First-principles data

LuBrI2 (P2_1/m), under biaxial strain of +1.5% in the (010) plane | r2SCAN0 | computed bandgap: 4.4 eV
GaP (P4_2/mnm) | HSE06 hybrid DFT | computed bandgap: 1.9 eV [observed: GaP (zinc-blende, F-43m): band gap 2.3 eV (indirect)]
HfZrTiTe6 (P3m1) | optPBE-vdW | computed bandgap: 0.0 eV
wurtzite-derived Mg2PN3 | r2SCAN0 | computed bandgap: 6.2 eV [observed: band gap 5.3 eV (powder, N K-edge X-ray emission and absorption spectroscopy)]
Zr6Ga2Al (P-62m) | r2SCAN-L | computed bandgap: 0.0 eV
MgY2HfO6 (R-3), on the lattice of MgLa2HfO6 | DFT-LDA | computed bandgap: 4.1 eV
LaSe2 (C2/m) | r2SCAN meta-GGA | computed bandgap: 1.6 eV [observed: LaSe2 (P21/c): band gap 1.06 eV (film, optical transmission)]
MgScCu4 (F-43m) | HISS | computed bandgap: 0.0 eV
NbRu3 (P63/mmc) | HSE06 hybrid DFT | computed bandgap: 0.0 eV [observed: NbRu3 (phase not stated): band gap 0 eV (a metal, no gap)]
Ra3SrO4 (Cmmm) | HISS+SOC | computed bandgap: 3.2 eV
LaAu2ZnAl2 (P-3m1) | r2SCAN+D3(BJ) | computed bandgap: 0.0 eV
Ba2Au4AlGaGe2 (C222) | HSE12s | computed bandgap: 0.0 eV
Sb2S2Te (R-3m), +1.5% biaxial strain in the (0001) plane | HSE06+D3(BJ) | computed bandgap: 1.1 eV
ordered In0.25Al0.75 (C2/m) | HSE06 hybrid DFT | computed bandgap: 0.0 eV
YSeF (P-6m2) | r2SCAN+rVV10+SOC | computed bandgap: 1.7 eV
ordered Sn0.25Si0.75 (Pmma) | HSE06 hybrid DFT | computed bandgap: 0.0 eV
TaSe2 (P-6m2), -2% biaxial strain in the (0001) plane | HISS+SOC | computed bandgap: 0.0 eV [observed: unstrained TaSe2 (2H, P63/mmc): band gap 0 eV (a metal, no gap)]
LiScRhSb (F-43m) | MS2 | computed bandgap: 0.9 eV
CdZn3GeO6 (R3m) | HSE06 hybrid DFT | computed bandgap: 1.4 eV
Si3CSn2 (Imm2), +1.5% biaxial strain in the (100) plane | HSE03 | computed bandgap: 0.0 eV
Pb7Ge9 (P3m1) | HSE06 hybrid DFT | computed bandgap: 0.0 eV
RuNiAl2 (Cmmm) | DFT (PBEsol) | computed bandgap: 0.0 eV
HgCd4STe4 (R3m) | r2SCANh | computed bandgap: 0.8 eV
Ir4Fe (R-3m) | AM05 | computed bandgap: 0.0 eV
LiAgCl2 (I-42d) | AM05+SOC | computed bandgap: 2.6 eV
BaCaHgF6 (Imm2) | HSE06 hybrid DFT | computed bandgap: 5.0 eV
Mg2ZnO3 (P4/nmm), uniaxial strain ∥ [100]: +3% | DFT-LDA | computed bandgap: 2.3 eV
Ge2N2O (Imm2), +1.6% biaxial strain in the (001) plane | SCAN0 | computed bandgap: 4.9 eV
TiRu2Ge (P4/mmm) | DFT (PBEsol) | computed bandgap: 0.0 eV
TiMoS4 (Pm) | r2SCAN+D3(BJ) | computed bandgap: 0.0 eV
ScInAl2N4 (P-4m2), (001) in-plane biaxial strain of +2.4%, no out-of-plane cell relaxation | HSE06 hybrid DFT | computed bandgap: 2.9 eV
V2SiMoC4 (P3m1) | r2SCAN meta-GGA | computed bandgap: 0.0 eV